Calculated properties

Crystal, Space group, Case, Theory, Remark, Result, measured
orthorhombic aluminium tungstate, -, -, vdW-DF3-opt2, -, average volume per atom 15.5 A^3/atom, -
tetragonal Tl4PbTe3, #140, -, B3LYP, -, calculated direct gap Eg^dir 1.11 eV, "band gap = 0.19 eV (tetragonal, single crystal, ellipsometry / UV-vis diffuse reflectance)"
ferruccite (NaBF4), Cmcm, -, r²SCANh, -, a 6.762 angstrom; unit cell dimension b 6.076 angstrom; unit cell dimension c 6.756 angstrom, "a = 6.842, b = 6.272, c = 6.795 Å (293 K, synchrotron powder XRD, on the paper's own axes)"
hauerite (manganese disulphide), -, -, r²SCAN0, -, a 6.113 angstrom, "a = 6.108 Å (C2 (pyrite type), diffraction)"
cubic SrTiO3, Pm-3m, -, HSE06, -, average volume per atom 11.8 A^3/atom, volume = 11.91 Å³/atom (diffraction)
rhombohedral LiBaB9O15, #167, at the r2SCAN geometry, evGW0, -, calculated electronic band gap 9.37 eV, -
chalcopyrite lithium gallium ditelluride, -, -, r2SCAN, -, average volume per atom 30.1 A^3/atom, -
cubic strontium boride, #221, -, r²SCANh, -, E_form -0.53 eV per atom, formation enthalpy = -50.4 kcal/mol (298 K)
triclinic Ag6Mo10O33, #2, -, PBE, it relaxed far from the starting structure, average volume per atom 14.7 A^3/atom, volume = 13.71 Å³/atom (diffraction)
Mn5Si3-type Y5Si3, -, -, HSE06, -, a 8.439 angstrom; unit cell dimension c 6.381 angstrom, "a = 8.403, c = 6.303 Å"
tetragonal bismuth oxyselenide, #139, -, PBE+D3, -, E_form -1.04 eV per atom, "formation enthalpy = -438 kJ/mol (give or take 0.035, at 298 K, from decomposition pressures)"
akimotoite (magnesium metasilicate), -, -, PBE, -, a 4.783 angstrom; unit cell dimension c 13.723 angstrom, "a = 4.729, c = 13.559 Å (diffraction)"
wurtzite magnesium telluride, #186, -, "MACE-MPA-0 (a learned potential that was trained on PBE), at its own relaxed structure and not DFT's", -, average volume per atom 34.5 A^3/atom, volume = 33.00 Å³/atom (diffraction)
zinc aluminate spinel, -, -, HSE06, -, incompressibility 211 GPa, "bulk modulus = 208.5 GPa (gahnite, adiabatic, Brillouin scattering)"
2H-aluminium nitride, -, -, B3LYP, without LO-TO splitting, maximum zone-center phonon frequency (no LO-TO splitting) 744 cm-1, "AlN (F-43m): highest zone-centre phonon = 646 cm⁻¹ (film, infrared spectroscopic ellipsometry)"
fcc elemental lead, -, -, r²SCAN+rVV10, -, longitudinal sound velocity 2.37 km/s; transverse speed of sound 1.02 km/s; T_Debye 108 K, "longitudinal speed of sound = 2160 m/s (293 K), transverse speed of sound = 0.7 km/s (isotropic), Debye temperature = 88 K (approximate value)"
7M-calcium pyrotantalate, -, -, r²SCAN+rVV10, -, a 12.683 angstrom; unit cell dimension b 7.356 angstrom; unit cell dimension c 42.363 angstrom; lattice parameter β 95.69 °, -
rock-salt ytterbium monoarsenide, -, -, r2SCAN, -, a 5.777 angstrom, a = 5.698 Å (NaCl type)
spinel CuV2S4, -, -, r2SCAN, -, E_form -1.00 eV per atom, -
monoclinic Na2CdGe2S6, #9, -, B3LYP, -, calculated direct gap Eg^dir 3.50 eV, -
BaLa2In2S7, Pbam, on the r2SCAN structure, r²SCAN0, -, calculated electronic band gap 3.17 eV, -
rock-salt yttrium monosulphide, -, -, LAK, -, shear modulus of a randomly oriented polycrystal 45.2 GPa; orientation-averaged Young's modulus 117 GPa; Poisson's ratio (polycrystalline average) 0.295; elastic constant C11 228 GPa; elastic constant C12 29.2 GPa; elastic constant C13 29.2 GPa, "shear modulus = 48.9 GPa (from the elastic constants, on a single crystal), Young's modulus = 125.5 GPa (single crystal, isotropic average of ultrasonic single-crystal elastic constants), Poisson's ratio = 0.284 (NaCl type, polycrystal), C11 = 250 GPa, C12 = 20 GPa"
δ-titanium(II) hydride, #225, -, HSEsol, -, average volume per atom 6.9 A^3/atom, volume = 7.42 Å³/atom (diffraction)
FeSO4, Pnma, -, revPBE+D3, D3 may have made this false; in its own antiferromagnetic order, total magnetic moment per atom 0.00 μB per atom, -